Compound	Symmetry	Case	Method	Bulk modulus [GPa]	measured
lithium yttrium copper phosphide LiYCu2P2	P-3m1, no. 164	-	DFT (r2SCAN)	94	-
Dy2GeI2	P-3m1, no. 164	-	r2SCAN+rVV10	29	-
Li4CdN2	Immm	-	DFT (r2SCAN)	46	-
C15 V2Zr	-	-	DFT-PBE	140	bulk modulus 135.1 GPa (resonant ultrasound spectroscopy)
cobalt nickel boride Co5Ni3B7	Imm2, no. 44	-	DFT (r2SCAN)	277	-
molybdenum nickel silicide MoNiSi	Cmcm, no. 63	-	DFT (r2SCAN)	267	-
barium beryllium silicide BaBeSi	P6_3/mmc, no. 194	-	r2SCAN+rVV10	51	-
rhenium boride ReB	Cmcm, no. 63	-	DFT-PBE	334	-
Ca2EuPbO	P4/mmm	-	r2SCAN+rVV10	59	-
cobalt indium oxide CoInO3	R3c, no. 161	nonmagnetic calculation	DFT-PBE	169	-
FeBe4Al intermetallic	F-43m, no. 216	-	DFT (r2SCAN)	138	-
zirconium palladium antimonide ZrPdSb	Pnma, no. 62	-	DFT-PBE	130	-
LuRhO3	Pnma	-	DFT (r2SCAN)	211	-
PtSnTe	P213	-	DFT (r2SCAN)	106	-
Zr2HgS	R-3m	-	DFT (r2SCAN)	116	-
Na2Au2In intermetallic	P4/mbm, no. 127	-	DFT (r2SCAN)	41	-
thallium chromium sulfide TlCrS2	R3m, no. 160	-	DFT (r2SCAN)	64	-
potassium gadolinium platinum boride KGdPt6B2	P6/mmm, no. 191	-	DFT (r2SCAN)	47	-
ThYbB4C4	P4/m, no. 83	-	DFT (r2SCAN)	181	-
europium cobalt germanide EuCo2Ge2	I4/mmm, no. 139	-	DFT (r2SCAN)	99	-
SiBCP	R3m, no. 160	-	DFT-PBE	184	-
lithium vanadium oxide LiVO3	P2_1/m, no. 11	-	r2SCAN+rVV10	60	-
Pb4TlSbO6	Cmm2, no. 35	-	r2SCAN+rVV10	33	-
ytterbium rhenium boride YbReB4	Cmmm, no. 65	-	DFT (r2SCAN)	224	-